Simulation summary

## WTaNbRu3 in P4mm
OFR2 results
remark: doubtful: it includes the strain energy of another functional's geometry
energy of formation: -0.1 eV/atom

## BeCd5Te6 (beryllium cadmium telluride) in R3
MACE-MPA-0+D3(BJ) (machine-learned potential) results
energy of formation: -0.3 eV/atom

## ZnYSn2 in I4/mmm
PET-OMat-S (machine-learned potential) results
energy of formation: -0.4 eV/atom

## LiCuSc2Te4 (lithium copper scandium telluride) in I-42m
DFT (r2SCAN) results
energy of formation: -1.0 eV/atom

## LiZn2ScSe4 (lithium zinc scandium selenide) in I-42m
MACE-MPA-0 (machine-learned potential) results
energy of formation: -1.0 eV/atom

## Ag-Al compound Ag4Al in Immm
DFT (LDA) results
energy of formation: -0.1 eV/atom

## Al2 B2 Ca1 O7 in R32
DFT (r2SCAN) results
energy of formation: -3.1 eV/atom

## B1 Ga1 P2 in R3m
PET-OMAD-S+D3(BJ) (machine-learned potential) results
energy of formation: -0.2 eV/atom

## Ca2Ir3As (calcium iridium arsenide) in R-3m
optB88-vdW results
remark: doubtful: it includes the strain energy of another functional's geometry
energy of formation: -0.6 eV/atom

## Pb3Ge5 in Pmm2
OFR2 results
energy of formation: 0.2 eV/atom

## Pb2CdI6 (lead cadmium iodide) in P-31m
rVV10 results
energy of formation: -1.0 eV/atom

## LaGa2AlSb4 (lanthanum gallium aluminum antimonide) in C2/m
DFT (r2SCAN) results
energy of formation: -0.2 eV/atom

## As1 Ga2 In1 N1 P1 in P1
hybrid DFT (HSE06) results
energy of formation: -0.2 eV/atom

## TiWSSe3 in P3m1
hybrid DFT (HSE06) results
remark: doubtful: it includes the strain energy of another functional's geometry
energy of formation: -0.8 eV/atom

## Ni-Cu-Sn compound Ni2CuSn in I4/mmm
PET-OMat-S (machine-learned potential) results
energy of formation: -0.1 eV/atom

## TiMoRu3Co3 in P-4m2
DFT (PBEsol) results
energy of formation: -0.1 eV/atom

## Nb-Co-Al compound NbCo4Al5 in P4/mmm
SCAN results
energy of formation: -0.6 eV/atom

## ordered Al0.75Ga0.25Se2 in P1
PET-OMat-S+D3(BJ) (machine-learned potential) results
energy of formation: -0.5 eV/atom

## La-Rh-Al compound LaRh3Al2 in P6/mmm
DFT (LDA) results
energy of formation: -0.9 eV/atom

## Cl1 F1 I1 La1 in R3m
PET-MAD-S 1.6+D3(BJ) (machine-learned potential) results
energy of formation: -3.2 eV/atom

## Ba1 Ge1 P2 Se8 in C2/m
vdW-DF-cx results
energy of formation: -0.4 eV/atom

## CsTl2InBr4 in P2/m
DFT (r2SCAN) results
energy of formation: -1.2 eV/atom

## Hf-Ta-Sn compound HfTa5Sn2 in P-4m2
PET-OMat-S (machine-learned potential) results
energy of formation: 0.0 eV/atom

## ZnIn2Te4 in R3m
SevenNet-l3i5+D3(BJ) (machine-learned potential) results
energy of formation: -0.2 eV/atom

## NaZnSb (sodium zinc antimonide) in P-6m2
PET-MAD-S 1.6 (machine-learned potential) results
energy of formation: -0.4 eV/atom

## HfSiO4 (hafnium orthosilicate) in F-43m
mBEEF results
energy of formation: -3.4 eV/atom
expt.: HfSiO4 (I41/amd): formation enthalpy -2050 kJ/mol, or -3.542 eV/atom (powder, 298 K, drop solution calorimetry)

## SrCaBiI in R3m
DFT (r2SCAN) results
energy of formation: -1.5 eV/atom

## Cd2 Pb1 S1 Se2 in P-3m1
TM results
energy of formation: -0.5 eV/atom

## YCu2GeAs in I4mm
MACE-MPA-0 (machine-learned potential) results
energy of formation: -0.5 eV/atom

## Ga3AlAs3Sb in Amm2
SCAN results
remark: doubtful: it includes the strain energy of another functional's geometry
energy of formation: -0.3 eV/atom

## Li2MgI4 (lithium magnesium iodide) in Cmmm
r²SCAN+D3(BJ) results
energy of formation: -1.5 eV/atom

## NiAs-type SnCu in P63/mmc
DFT (PBEsol) results
energy of formation: -0.1 eV/atom